Calculated properties

We ran DFT (PBE) on α-magnesium metal ((10-10) biaxial strain, ε = +3%) and found that its volume is 23.5 Å³ per atom. As measured, unstrained Mg (P63/mmc) has a volume of 23.24 Å³/atom (diffraction).
When wurtzite ZnO (P63mc) (+1.5% biaxial strain in the (0001) plane) is calculated with DFT (PBEsol), the me* is 0.14 m0. Measurements on unstrained ZnO (P63mc) find an electron mass of 0.26 m_e (average over directions if wurtzite).
We ran DFT (PBEsol) on BeZnS2 (P-4m2) (-3.6% uniaxial strain along [001], other dimensions held) and found that its directionally averaged hole effective mass (harmonic mean) is 0.426 m0, its strain energy per atom is 10.17 meV/atom and its uniaxial stress (+ tensile, − compressive) is -5.009 GPa.
When LiBGeSe4 (#82) is calculated with DFT (PBEsol), the calculated bandgap energy is 1.76 eV.
We ran HSE06 hybrid DFT on cadmium(II) telluride ((111) biaxial strain, ε = +0.75%) and found that its calculated bandgap energy is 1.36 eV. In the lab, unstrained CdTe (sphalerite, F-43m) shows a band gap of 1.5 eV (at Γ).
When Li (Im-3m) is calculated with DFT (PBEsol), the volume is 20.2 Å³ per atom. As measured, it has a volume of 21.63 Å³/atom (293 K, diffraction).
When MgCdZnTe3 (P3m1) is calculated with DFT (PBEsol), the B0 is 42 GPa.
We ran non-SCC DFTB (tight binding) on beta-cristobalite silicon dioxide (#122) (+2% [001] uniaxial strain) and found that its strain energy per atom is 1.521 meV/atom and its uniaxial stress (+ tensile, − compressive) is 1.786 GPa.
When BaMg2Sb2 (P-3m1) is calculated with DFT (PBE), the me* is 0.32 m0.
We ran DFT (PBEsol) on γ-MoC (P-6m2) and found that its phonon contribution to the basal-plane electrical resistivity at 300 K is 7.248 μΩ-cm, its e-ph resistivity at 300 K (I ∥ c) is 8.655 μΩ-cm, its electron-phonon mass enhancement parameter λ is 0.174 and its electron mean free path at 300 K is 23.26 nm. As measured, MoC (hexagonal) has a resistivity of 50 μΩ cm. As measured, MoC (phase not stated) has an electron–phonon coupling constant of 0.67.
We ran DFT (PBE) on zinc-blende GaSb (F-43m) (remark: doubtful: the gap is so narrow that the bands may be crossed or inverted) and found that its calculated Eg (direct) is 0.074 eV. In the lab, it shows a band gap of 0.81 eV (zincblende, 4 K).
When ordered AlSb0.75As0.25 (#160) is calculated with DFT (PBEsol), the vt (polycrystal) is 2.721 km/s and the θD from elastic constants is 298.0 K.
When delafossite copper(I) gallium oxide is calculated with DFT-LDA, the volume is 10.5 Å³ per atom. Measurements on it find a volume of 11.32 Å³/atom (diffraction).
We ran GW (G₀W₀@PBE) on beta-carborundum (-1% [001] uniaxial strain) and found that its calculated Eg (direct) is 5.610 eV. In the lab, unstrained SiC (3C, F-43m) shows a smallest direct gap of 6.0 eV (298 K).
We ran r2SCAN meta-GGA on L21 TiCu2Al and found that its D(E) averaged from about 0.2 eV below to about 0.2 eV above EF is 0.409 states/eV per atom and its ⟨vF⟩ is 5.162 10⁵ m/s.
When SiTiN2 (#129) is calculated with PW91, the D(E) averaged from about 0.2 eV below to about 0.2 eV above EF is 0.391 states/eV per atom.
We ran PET-OMAD-S (machine-learned potential) on LaAgSb2 (#129) (at 4 GPa) (remark: without LO-TO splitting) and found that its top zone-centre optical mode is 168 cm-1. Experiment gives LaAgSb2 (P4/nmm) at ambient pressure a highest zone-centre phonon of 151 cm⁻¹ (single crystal, 295 K, Raman).
We ran DFT (PBEsol) on sphalerite (zinc(II) sulfide) (at 9 GPa) and found that its volume is 17.5 Å³ per atom. Experimentally, ZnS (F-43m) at ambient pressure has a volume of 19.84 Å³/atom (diffraction).
We ran DFT (PBE) on NbRe2 (#164) (remark: doubtful) and found that its ⟨vF⟩ is 6.336 10⁵ m/s.
We ran DFT (PBEsol) on TiZr2N3 (#164) and found that its D(E) averaged from about 0.2 eV below to about 0.2 eV above EF is 0.339 states/eV per atom, its ħω_p (directional average) is 7.310 eV, its basal-plane Drude plasma energy ħω_p is 7.132 eV, its c-axis unscreened plasma energy is 7.654 eV, its ρ0λ averaged over transport directions is 7.475 10⁻¹⁶ Ω m² and its ρ0λ within the basal plane is 7.627 10⁻¹⁶ Ω m².
We ran DFT-LDA on VRuSi (#216) and found that its volume is 14.8 Å³ per atom.
We ran SCAN on LiGaGe (#216) (at the lattice parameters of LiAlGe) and found that its D(E) averaged from about 0.2 eV below to about 0.2 eV above EF is 0.019 states/eV per atom.
When GaBP2 (#156) ((0001) biaxial strain, ε = +3.6%) is calculated with PET-OMat-S (machine-learned potential), the strain energy per atom is 26.63 meV/atom and the average in-plane stress (tensile positive) is 7.068 GPa.
When zinc-blende ZnSe (F-43m) (+1.5% biaxial strain in the (001) plane, other dimensions held) is calculated with DFT (PBEsol), the average nearest-neighbor distance ⟨dNN⟩ is 2.466 Å, the min. Se–1NN distance is 2.466 Å and the longest center-to-vertex distance in the Se coordination polyhedron is 2.466 Å.